Calculations on the tetragonal TiBrCl(100) surface (P4/nmm) (4.6 Å film) with DFT (PBE) yield a surface formation energy of 0.13 J/m^2. Calculations on trigonal Sc3GaB5Al3N12 (P31m) with DFT (PBEsol) yield an atomic volume of 9.4 Å³ per atom. Calculations on a chlorine-for-oxygen substitution (ClO) (site 1 of 3) in monoclinic ordered Mg0.4Zn0.6O (C2/m) (1 in 15) with DFT (PBE) yield a substitutional energy of 4.17 eV. Calculations on the hexagonal close-packed Pb(0001) surface (8.7 Å film) with DFT (PBEsol) yield a mean density of states in a window of roughly ±0.2 eV centred on EF of 0.865 states/eV per atom. With r2SCAN meta-GGA, we obtain for orthorhombic PdNiGeSi (Pmn2_1) an atomic volume of 14.1 Å³ per atom. Calculations on monoclinic ordered In0.6Ga0.4P (Cm) with DFT (PBE) yield a cell length a of 7.079 Å, a lattice parameter b of 4.088 Å and a lattice constant c of 16.88 Å. With vdW-DF-C09, we obtain for a (11-20)-oriented surface of hexagonal FeNi intermetallic (P-6m2) (6.3 Å film) an electron work function of 4.07 eV. Calculations on the monoclinic TiSiGe(001) surface (P2/c) (6.0 Å film) with DFT (PBEsol) yield a surface formation energy of 1.91 J/m^2. Calculations on tetragonal tantalum tungsten carbide (TaWC2) (P4/mmm) with PET-OMAD-S (machine-learned potential) yield a highest zone-center phonon frequency of the computed cell of 624.8 cm-1. Calculations on the Rh2O3(II)-type In2O3(100) surface (4.0 Å film) with DFT (PBE) (remark: doubtful: it includes the strain energy of another functional's geometry) yield a surface formation energy of 1.08 J/m^2. With WC, we obtain for rock salt BaS a hole conductivity effective mass (directional harmonic mean) of 0.550 m₀. Calculations on orthorhombic zirconium titanium niobium nitride (ZrTiNbN3) (Imm2) with rev-vdW-DF2 yield a mean density of states in a window of roughly ±0.2 eV centred on EF of 0.392 states/eV per atom. With rev-vdW-DF2, we obtain for rhombohedral GeBi2Te4 (R3m) an atomic volume of 32.6 Å³ per atom. When GeBi2Te4 (R-3m) is measured, the volume is 29.61 Å³/atom (diffraction). With r2SCAN meta-GGA, we obtain for the orthorhombic ordered W0.6Mo0.4(010) surface (Fmmm) (6.7 Å film) a calculated bandgap energy of 0.00 eV. Calculations on monoclinic ordered PbSi0.5Ge0.5O4 (Pm) with AM05 yield a mixing enthalpy with respect to Pmn21 PbSiO4 and Pmn21 PbGeO4 of 3.568 meV atom⁻¹. Calculations on the (100) surface of ThFe2CSi (Cmcm) (5.8 Å film) with DFT (PBEsol) yield a surface formation energy of 2.60 J/m^2. With DFT (PBE), we obtain for h-BN-type MgO a cell length a of 3.517 Å, a lattice constant c of 4.230 Å, a density of 2.954 g/cm³, a mean distance to the closest neighbouring atom of 2.031 Å and a smallest interatomic separation of 2.031 Å. As measured, MgO (Fm-3m) has a density of 3.58 g/cm³ (Irtran 5). Calculations on the (001) surface of α-Sr2VO4 (I4/mmm) (6.4 Å film) with revPBE yield a mean density of states in a window of roughly ±0.2 eV centred on EF of 0.429 states/eV per atom, a spin polarization around the Fermi energy of 87.14 % and a maximum site-projected spin moment of 0.770 Bohr magnetons. Calculations on a 2D sheet of orthorhombic As2O3 (Fdd2) (3 layers) with PBE+D2 yield an electron affinity (EA) of 2.51 eV. With DFT (PBE), we obtain for diaspore (HAlO2) (Pnma) a calculated minimum direct energy gap of 5.576 eV. With r2SCAN meta-GGA, we obtain for a neutral Se vacancy in rock-salt LaSe (Fm-3m) (32-atom cell) a mean density of states in a window of roughly ±0.4 eV centred on EF of 0.619 states/eV per atom. Calculations on a (11-20)-cut slab of ThCd2 intermetallic (about 8 Å thick) with LDA (VWN) yield a mean density of states in a window of roughly ±0.2 eV centred on EF of 1.087 states/eV per atom. Calculations on the tetragonal Al3NAs2(100) surface (I-4m2) (7.5 Å film) with revTPSS yield an electron affinity (EA) of 4.17 eV. Calculations on a neutral lithium vacancy defect (VLi) (site 4 of 4) in monoclinic Li4Co3OF8 (Cm) (48-atom cell) with PBE0 (remark: doubtful) yield a cell spin magnetic moment of 28 Bohr magnetons. Calculations on monoclinic SnPtS2Se2 (P2/m) with MACE-MPA-0+D3(BJ) (machine-learned potential) yield a GH of 25.85 GPa, a modulus of elasticity (Hill average) of 66.90 GPa and a Poisson's ratio from the Hill-averaged bulk and shear moduli of 0.294. With DFT (PBEsol), we obtain for a (100)-oriented surface of orthorhombic hafnium zirconium nitride (HfZrN) (Cmmm) (15.0 Å film) an electron work function of 3.56 eV. Calculations on a (11-20)-oriented surface of rhombohedral RhCo intermetallic (R-3m) (5.2 Å film) with DFT (PBE) yield a mean density of states in a window of roughly ±0.2 eV centred on EF of 1.370 states/eV per atom, a spin polarization around the Fermi energy of -26.96 % and a maximum site-projected spin moment of 1.998 Bohr magnetons. Calculations on a (100)-oriented surface of monoclinic IrPt intermetallic (C2/m) (18.0 Å film) with DFT (PBE) yield an electron work function of 5.54 eV. Calculations on cubic LaIn3 intermetallic (Pm-3m) with DFT (PBE) yield a cell length a of 4.801 Å. In the lab, LaIn3 (Pm-3m) shows a = 4.732 Å. Calculations on a (100)-cut slab of W3Ge2Si4 (about 12 Å thick ({112} on the underlying tetragonal axes), with Pt for the outermost Si) with revPBE yield a mean density of states in a window of roughly ±0.2 eV centred on EF of 0.555 states/eV per atom. Calculations on the (11-20) surface of SnGe3 (R3m) (6.4 Å film, hydrogen-capped) with r2SCAN meta-GGA yield a calculated minimum direct energy gap of 1.449 eV. With DFT (PBEsol), we obtain for the α-PbO2-type SnO2(001) surface (7.9 Å film) an electron affinity (EA) of 6.62 eV. Experiment gives SnO2 (P42/mnm) an electron affinity of 4.9 eV.